DFT results

[r2SCAN meta-GGA] ZrPd6Ga intermetallic (Cmmm, No. 65), Cmmm atomic arrangement: crystallographic density D_x = 10.80 g/cm^3, average nearest-neighbour interatomic distance = 2.728 Å, lattice parameter a = 5.599 Å, unit-cell edge length b = 16.85 Å, lattice parameter c = 7.821 Å
[r2SCAN meta-GGA] HfO3 (R-3m): crystallographic density D_x = 5.576 g/cm^3, average nearest-neighbour interatomic distance = 2.044 Å, lattice parameter a = 5.499 Å, lattice parameter c = 7.727 Å, mean distance d_avg of the 6 nearest atoms from the Hf site = 2.044 Å
[r2SCAN meta-GGA] vacancy-ordered double perovskite Br6Cs2Te: crystallographic density D_x = 4.271 g/cm^3, average nearest-neighbour interatomic distance = 2.988 Å, lattice parameter a = 11.07 Å, mean distance d_avg of the 6 nearest atoms from the Te site = 2.724 Å; vs expt.: a = 10.873 Å (diffraction)
[r2SCAN meta-GGA] Hf2FeN (hafnium iron nitride) (R-3m, No. 166): crystallographic density D_x = 12.26 g/cm^3, average nearest-neighbour interatomic distance = 2.374 Å, lattice parameter a = 3.141 Å, lattice parameter c = 20.29 Å, mean distance d_avg of the 12 nearest atoms from the Fe site = 2.935 Å
[r2SCAN+D3(BJ)] ZnS2C2Te6F6 (R-3): crystallographic density D_x = 4.477 g/cm^3, average nearest-neighbour interatomic distance = 2.020 Å, lattice parameter a = 6.591 Å, lattice parameter c = 30.56 Å, mean first-shell distance at the Te site = 2.827 Å
[r2SCAN meta-GGA] Sr2NiSi3 (strontium nickel silicide) (P-62m, No. 189): crystallographic density D_x = 3.999 g/cm^3, average nearest-neighbour interatomic distance = 2.660 Å, lattice parameter a = 10.94 Å, lattice parameter c = 3.826 Å, mean first-shell distance at the Sr site = 3.547 Å
[r2SCAN+rVV10] SnBi4S7 (tin bismuth sulfide) (Cm, No. 8): crystallographic density D_x = 6.362 g/cm^3, average nearest-neighbour interatomic distance = 2.753 Å, lattice parameter a = 13.59 Å, unit-cell edge length b = 3.991 Å, lattice parameter c = 11.69 Å, angle between the a and c axes of the conventional cell = 103.9 degrees
[DFT (PBEsol)] FeCo2Zn3 intermetallic (Cmmm, No. 65): crystallographic density D_x = 8.682 g/cm^3, average nearest-neighbour interatomic distance = 2.513 Å, lattice parameter a = 3.591 Å, unit-cell edge length b = 10.70 Å, lattice parameter c = 3.682 Å, mean distance d_avg of the 12 nearest atoms from the Fe site = 2.555 Å
[r2SCAN meta-GGA] BaHfSe3 (barium hafnium selenide) (I4/mcm, No. 140): crystallographic density D_x = 6.592 g/cm^3, average nearest-neighbour interatomic distance = 2.769 Å, lattice parameter a = 7.225 Å, lattice parameter c = 10.67 Å, mean distance d_avg of the 6 nearest atoms from the Hf site = 2.639 Å
[DFT (PBEsol)] SrVF6 (strontium vanadium fluoride) (R-3m, No. 166), ferromagnetic (10-10) planes stacked antiferromagnetically: crystallographic density D_x = 4.146 g/cm^3, average nearest-neighbour interatomic distance = 1.947 Å
[r2SCAN meta-GGA] ZrNbGaC (zirconium niobium gallium carbide) (P-6m2, No. 187), 0% unlike-species pairs, P-6m2 ordering: crystallographic density D_x = 7.035 g/cm^3, average nearest-neighbour interatomic distance = 2.399 Å, lattice parameter a = 3.246 Å, lattice parameter c = 27.51 Å
[r2SCAN+D3(BJ)] Ga2Hg2S3Se (R3m, No. 160): crystallographic density D_x = 5.792 g/cm^3, average nearest-neighbour interatomic distance = 2.433 Å, lattice parameter a = 4.054 Å, lattice parameter c = 43.24 Å, mean distance d_avg of the 4 nearest atoms from the Hg site = 2.562 Å
[DFT (PBEsol)] CrFe2Te4 (chromium iron telluride) (C2/m, No. 12): crystallographic density D_x = 8.169 g/cm^3, average nearest-neighbour interatomic distance = 2.557 Å, lattice parameter a = 12.46 Å, unit-cell edge length b = 3.876 Å, lattice parameter c = 6.690 Å, angle between the a and c axes of the conventional cell = 122.0 degrees
[r2SCAN meta-GGA] Zr2PtNiGe2 (zirconium platinum nickel germanide) (R3m, No. 160): crystallographic density D_x = 8.841 g/cm^3, average nearest-neighbour interatomic distance = 2.560 Å, lattice parameter a = 4.258 Å, lattice parameter c = 20.87 Å, mean first-shell distance at the Zr site = 2.763 Å
[r2SCAN meta-GGA] SbSc4SnTe2 (P2/m, No. 10): crystallographic density D_x = 5.467 g/cm^3, average nearest-neighbour interatomic distance = 2.914 Å, lattice parameter a = 7.215 Å, unit-cell edge length b = 4.162 Å, lattice parameter c = 7.244 Å, angle between the a and c axes of the conventional cell = 109.4 degrees
[HSE06 hybrid DFT] BaNiO2 (barium nickel oxide) (P3121, No. 152): crystallographic density D_x = 5.710 g/cm^3, average nearest-neighbour interatomic distance = 2.113 Å, lattice parameter a = 5.819 Å, lattice parameter c = 6.782 Å, mean distance d_avg of the 4 nearest atoms from the Ni site = 1.960 Å
[r2SCAN meta-GGA] AgCuO4P2 (P1, No. 1): crystallographic density D_x = 4.170 g/cm^3, average nearest-neighbour interatomic distance = 1.674 Å, lattice parameter a = 4.312 Å, unit-cell edge length b = 5.072 Å, lattice parameter c = 6.391 Å, mean distance d_avg of the 3 nearest atoms from the P site = 1.595 Å
[DFT (PBEsol)] LiCrTe2 (lithium chromium telluride) (P-3m1, No. 164): crystallographic density D_x = 5.881 g/cm^3, average nearest-neighbour interatomic distance = 2.767 Å, lattice parameter a = 3.989 Å, lattice parameter c = 6.437 Å, mean distance d_avg of the 6 nearest atoms from the Te site = 2.812 Å; vs expt.: a = 3.967, c = 6.553 Å (4 K, time-of-flight neutron powder diffraction)
[r2SCAN meta-GGA] NbRu2Al intermetallic (P4/mmm, No. 123), 33% unlike-species pairs, P4/mmm ordering: crystallographic density D_x = 9.162 g/cm^3, average nearest-neighbour interatomic distance = 2.658 Å
[r2SCAN meta-GGA] Ti2CrGa2 intermetallic (P4/mbm, No. 127): crystallographic density D_x = 5.988 g/cm^3, average nearest-neighbour interatomic distance = 2.560 Å, lattice parameter a = 6.693 Å, lattice parameter c = 3.556 Å, mean distance d_avg of the 4 nearest atoms from the Cr site = 2.615 Å
[r2SCAN meta-GGA] Sr4Al2C (strontium aluminum carbide) (I41/amd, No. 141): crystallographic density D_x = 3.166 g/cm^3, average nearest-neighbour interatomic distance = 2.786 Å, lattice parameter a = 5.245 Å, lattice parameter c = 31.77 Å, mean distance d_avg of the 12 nearest atoms from the Al site = 3.692 Å
[r2SCAN meta-GGA] AsS2SnY4 (P2/m, No. 10): crystallographic density D_x = 5.219 g/cm^3, average nearest-neighbour interatomic distance = 2.873 Å, lattice parameter a = 7.081 Å, unit-cell edge length b = 4.099 Å, lattice parameter c = 7.137 Å, angle between the a and c axes of the conventional cell = 109.6 degrees
[r2SCAN meta-GGA] Ta3HfO8 (tantalum hafnium oxide) (P2/c, No. 13): crystallographic density D_x = 11.38 g/cm^3, average nearest-neighbour interatomic distance = 2.116 Å, lattice parameter a = 6.159 Å, unit-cell edge length b = 6.954 Å, lattice parameter c = 6.130 Å, angle between the a and c axes of the conventional cell = 109.3 degrees
[DFT (PBEsol)] FeNi9Cu2 intermetallic (P4/mmm, No. 123): crystallographic density D_x = 9.298 g/cm^3, average nearest-neighbour interatomic distance = 2.457 Å, lattice parameter a = 3.487 Å, lattice parameter c = 10.44 Å, mean distance d_avg of the 12 nearest atoms from the Ni site = 2.464 Å
[rev-vdW-DF2] Ti3ReSe8 (titanium rhenium selenide) (P-3m1, No. 164): crystallographic density D_x = 6.312 g/cm^3, average nearest-neighbour interatomic distance = 2.548 Å, lattice parameter a = 3.504 Å, lattice parameter c = 23.79 Å, mean distance d_avg of the 6 nearest atoms from the Re site = 2.543 Å
[HSE06 hybrid DFT] CdMg2PbSeTe3 (Pm, No. 6): crystallographic density D_x = 5.044 g/cm^3, average nearest-neighbour interatomic distance = 2.755 Å, lattice parameter a = 7.724 Å, unit-cell edge length b = 4.486 Å, lattice parameter c = 7.944 Å, angle between the a and c axes of the conventional cell = 96.90 degrees
[HSE06 hybrid DFT] MgHg4Zn3Te8 (P3m1): crystallographic density D_x = 6.481 g/cm^3, average nearest-neighbour interatomic distance = 2.737 Å, lattice parameter a = 4.518 Å, lattice parameter c = 29.62 Å, mean distance d_avg of the 4 nearest atoms from the Te site = 2.772 Å
[r2SCAN meta-GGA] GeKP (P63mc, No. 186): crystallographic density D_x = 3.144 g/cm^3, average nearest-neighbour interatomic distance = 2.704 Å, lattice parameter a = 3.748 Å, lattice parameter c = 12.39 Å, mean distance d_avg of the 6 nearest atoms from the K site = 3.332 Å
[DFT (PBEsol)] AuCdSb (gold cadmium antimonide) (P213, No. 198): crystallographic density D_x = 9.998 g/cm^3, average nearest-neighbour interatomic distance = 2.776 Å, lattice parameter a = 6.592 Å, mean distance d_avg of the 4 nearest atoms from the Cd site = 2.827 Å
[HSE06 hybrid DFT] CsNa2Bi intermetallic (R3m, No. 160): crystallographic density D_x = 3.557 g/cm^3, average nearest-neighbour interatomic distance = 3.327 Å, lattice parameter a = 5.510 Å, lattice parameter c = 20.66 Å, mean distance d_avg of the 6 nearest atoms from the Bi site = 3.236 Å
[DFT (PBEsol)] CeFSe (P4/nmm, No. 129): crystallographic density D_x = 6.966 g/cm^3, average nearest-neighbour interatomic distance = 2.688 Å, lattice parameter a = 3.988 Å, lattice parameter c = 7.135 Å, mean distance d_avg of the 13 nearest atoms from the Se site = 3.217 Å; vs expt.: a = 4.09 Å (powder XRD)
[DFT (PBEsol)] HgIn2Se4 (mercury indium selenide) (I-4, No. 82): crystallographic density D_x = 6.264 g/cm^3, average nearest-neighbour interatomic distance = 2.615 Å, lattice parameter a = 5.853 Å, lattice parameter c = 11.55 Å, mean distance d_avg of the 3 nearest atoms from the Se site = 2.628 Å; vs expt.: density 6.3 g/cm³ (defect chalcopyrite), a = 5.764, c = 11.8 Å